DFT results

1. VRu2Zn in P4/mmm: r²SCAN (remark: without LO-TO splitting) highest phonon wavenumber at q = 0 (without LO–TO splitting) 272 cm-1
2. NaCl-type CsBr: r²SCAN S-wave velocity of the polycrystalline material 1.223 km s⁻¹, Debye temperature from elastic constants 111.3 K [experiment: CsBr (CsCl structure, Pm-3m): transverse speed of sound = 1.393 km/s (polycrystal, derived from elastic constants and density, VRH average); CsBr (CsCl type, Pm-3m): Debye temperature = 136.7 K (single crystal, 298 K, from elastic constants, Hill average of single-crystal constants, ultrasonic pulse)]
3. Li5AgIn2Al4Se12 in I-4: GGA-PBEsol formation energy -0.91 eV per atom
4. Hf2NbSe2Te4 in P3m1, +1.5% [11-20] uniaxial strain, lateral dimensions fixed: rVV10 lowest zone-center optical phonon frequency (negative if imaginary) 17.51 cm-1
5. PtAuZn in I4mm: r²SCAN N(E) within ~0.2 eV of E_F 0.269 states/eV per atom, Fermi-surface average of v_F 10.26 10⁵ m/s, direction-averaged Drude plasma frequency 7.284 eV, basal-plane Drude plasma energy ħω_p 7.111 eV, intraband plasma energy for polarisation parallel to the c axis 7.618 eV, directionally averaged resistivity–mean free path product 10.24 10⁻¹⁶ Ω m²
6. NiAg5 in Cmmm, (001)-plane biaxial strain: +0.75%: MACE-MPA-0 (machine-learned potential) strain energy per atom 0.424 meV atom⁻¹, average in-plane stress (tensile positive) 0.520 GPa
7. La2IrCuC in P4/mmm: SevenNet-0 (machine-learned potential) lowest zone-center optical phonon frequency (negative if imaginary) -31.94 cm-1
8. LaRu2SiAs in I4mm, (001)-plane biaxial strain: +1%: WC N(E) within ~0.2 eV of E_F 0.442 states/eV per atom
9. LiGaSTe in Cc: GGA-PBEsol mean atomic volume 24.1 A^3/atom
10. Nb2MoIr in Fm-3m: GGA-PBEsol C44 100.8 GPa, direction-averaged Drude plasma frequency 5.452 eV, directionally averaged resistivity–mean free path product 8.047 10⁻¹⁶ Ω m², ν_H 0.330, polycrystalline longitudinal sound velocity 5.622 km s⁻¹, S-wave velocity of the polycrystalline material 2.835 km s⁻¹
11. BeZnSeTe in Pmm2, +1% uniaxial strain parallel to [001]: r²SCAN calculated minimum vertical band gap 1.904 eV
12. ScMgAu2 in P4/mmm: r²SCAN mean atomic volume 18.5 A^3/atom
13. NaHSe in R-3m: MACE-MPA-0 (machine-learned potential) formation energy -0.62 eV per atom [experiment: NaHSe (II, R-3m): formation enthalpy = -27.8 kcal/mol]
14. 3R-WS2 in R3m, +1% uniaxial strain along [11-20]: rev-vdW-DF2 (remark: without LO-TO splitting) highest phonon wavenumber at q = 0 (without LO–TO splitting) 423 cm-1 [experiment: unstrained WS2 (P63/mmc): highest zone-centre phonon = 438.3 cm⁻¹ (powder, 300 K, infrared reflectance)]
15. GeSi6C7 in R3m, using the SnSi6C7 cell parameters: HISS+SOC calculated minimum vertical band gap 4.661 eV
16. NbCoSi in F-43m: DFT-LDA formation energy -0.75 eV per atom
17. Fr2BaCl4 in I4/mmm: HSE calculated minimum vertical band gap 5.591 eV
18. CsLiS in P6_3/mmc: DFT-LDA mean atomic volume 25.6 A^3/atom
19. Ta10AgAu in C2/m: r²SCAN mass per unit volume 16.44 g/cm^3, average nearest-neighbour interatomic distance 2.818 angstrom, a-axis length 6.807 angstrom, lattice constant b 9.278 angstrom, cell parameter along the c axis 6.973 angstrom, lattice angle β of the conventional cell 104.1 °
20. Ti3HfC3N in Amm2: GFN1-xTB (tight binding) mean atomic volume 10.2 A^3/atom
21. ordered Mg0.5Hg0.5SiP2 in I-4: DFT-LDA calculated minimum vertical band gap 1.441 eV
22. Ti2CoAl in F-43m: EAM (force field) lowest zone-center optical phonon frequency (negative if imaginary) 155.8 cm-1
23. ordered ZnSe0.75Te0.25 in Cm: PET-MAD-S 1.6 (machine-learned potential) Debye temperature from elastic constants 258.8 K
24. MgCu2-type YNi2: TM N(E) within ~0.2 eV of E_F 0.527 states/eV per atom
25. CsK2TlCl4 in P2/m, (001)-plane biaxial strain: +2.4%, cell clamped out of plane: r²SCAN calculated minimum vertical band gap 4.582 eV
26. BaGa4Si3 in P4/mmm: r2SCAN+SOC N(E) within ~0.2 eV of E_F 0.279 states/eV per atom
27. Sn2ZnN in P6_3/mmc: GGA-PBEsol mean atomic volume 17.7 A^3/atom
28. Sr2CuAgF8 in Fmmm: DFT-LDA (remark: doubtful: it includes the strain energy of another functional's geometry) formation energy -2.91 eV per atom
29. AuSnSb2 in Cmmm: PET-MAD-S 1.6 (machine-learned potential) formation energy 0.03 eV per atom
30. TaVMn in Imma: r²SCAN (remark: without LO-TO splitting) highest phonon wavenumber at q = 0 (without LO–TO splitting) 414 cm-1
31. Hf3VN4 in P-6m2, using the Hf3NbN4 cell parameters: GGA-PBEsol e-ph resistivity at room temperature (I ∥ ab) 142.0 μΩ·cm, c-axis electron-phonon resistivity at room temperature 46.67 μΩ·cm, λ_ep 0.813, electron mean free path at room temperature 1.992 nm
32. Ta3TiSi8 in C222: MACE-MPA-0 (machine-learned potential) mean atomic volume 14.4 A^3/atom